InGaAlP3 (P3m1, No. 156), +1% biaxial strain in the (0001) plane by r2SCAN meta-GGA → calculated Eg 1.4 eV
GaAlO3 (Cm) by DFT (PBE) → calculated Eg 2.9 eV [measured: GaAlO3 (alloy, R-3c): band gap 6.45 eV (film, XPS energy-loss onset)]
baddeleyite-type TiO2 (P21/c), -1.5% biaxial strain in the (010) plane, other dimensions held by revPBE → calculated Eg 2.2 eV [measured: unstrained TiO2 (phase not stated): band gap 3.03 eV (300 K)]
ZnMn2Te4 (Fd-3m, No. 227) by DFT-LDA → calculated Eg 0.0 eV
SiGe (P-3m1, No. 164) by HSE03 → calculated Eg 0.6 eV [measured: Si0.5Ge0.5 (alloy, amorphous): optical gap 1.43 eV (film, hydrogenated a-Si,Ge:H, about 50 at.% Ge, magnetron sputtered, Tauc plot)]
SnGeS2Se2 (Pm) by B3LYP → calculated Eg 1.4 eV
TiVO4, two-dimensional structure, +1.5% uniaxial strain in its plane, at right angles to a shortest lattice vector by WC → calculated Eg 0.0 eV
LaTiSc2O6 (I-42m, No. 121) by DFT (PBE) → calculated Eg 0.0 eV
A15 Cr3Si, -1% biaxial strain in the (110) plane by SCAN → calculated Eg 0.0 eV [measured: unstrained Cr3Si (A15, Pm-3n): band gap 0 eV (metallic, no gap)]
YCl3, sheet, -0.75% biaxial strain in its plane by DFT (PBE) → calculated Eg 5.1 eV
Ni2SSe (P-4m2, No. 115) by DFT-LDA → calculated Eg 0.0 eV
fluorite-type CoSi2 by RPBE → calculated Eg 0.0 eV
Pb2TiMnO6 (Fm-3m, No. 225) by HSE06 hybrid DFT (remark: not the ground state) → calculated Eg 1.9 eV
CuInSn2P4 (I-4, No. 82), +3.6% shear strain between [100] and [001] by DFT (PBEsol) (remark: doubtful: the gap is so narrow that the bands may be crossed or inverted) → calculated Eg 0.0 eV
W3Ti5Si6Ge2 (Pmm2, No. 25) by DFT (PBEsol) → calculated Eg 0.0 eV
thortveitite-type In2Ge2O7 (C2/m) by revPBE+D3(BJ) → calculated Eg 1.8 eV [measured: band gap 4.43 eV]